Computed values

orthorhombic Ge1 Si1 Sn1 (Imm2)
functional: HSE12s
average volume per atom: 25.5 Å³/atom

orthorhombic Na1 S1 (Immm)
functional: PET-OMat-S+D3(BJ) (machine-learned potential)
average volume per atom: 22.4 Å³/atom
measured: Na1 S1 (R-3m): volume = 26.23 Å³/atom (diffraction)

In2SnS (I-42d), +0.75% uniaxial strain along [110]
functional: DFT (r2SCAN)
average volume per atom: 31.2 Å³/atom

tetragonal Pd3 Ti4 V1 (P4/mmm)
functional: HISS
average volume per atom: 15.2 Å³/atom

rhombohedral F6 Li1 Ru1 (R-3)
functional: DFT (PBEsol)
average volume per atom: 13.3 Å³/atom

rhombohedral Al1 As2 B1 (R3m), pressurized to 15 GPa
functional: CHGNet 0.3.0 (machine-learned potential)
average volume per atom: 15.9 Å³/atom

CaRu2S6 (P-31m)
functional: MACE-MPA-0 (machine-learned potential)
average volume per atom: 19.1 Å³/atom

ilmenite-type ZnSiO3 (R-3), pressurized to 10 GPa
functional: r²SCAN+D3(BJ)
average volume per atom: 8.5 Å³/atom
measured: ZnSiO3 (C2/c) at ambient pressure: volume = 11.05 Å³/atom (diffraction)

trigonal Lu2 O2 Se1 (P-3m1)
functional: MACE-MPA-0 (machine-learned potential)
average volume per atom: 16.2 Å³/atom

monoclinic Ag1 Ca1 S3 Y1 (C2/m)
functional: DFT (PBEsol)
average volume per atom: 21.2 Å³/atom

Pt3Al (Pm-3m)
functional: DFT-LDA
average volume per atom: 14.2 Å³/atom

Cs5CuAs2 (R-3m)
functional: hybrid DFT (HSE06)
average volume per atom: 39.7 Å³/atom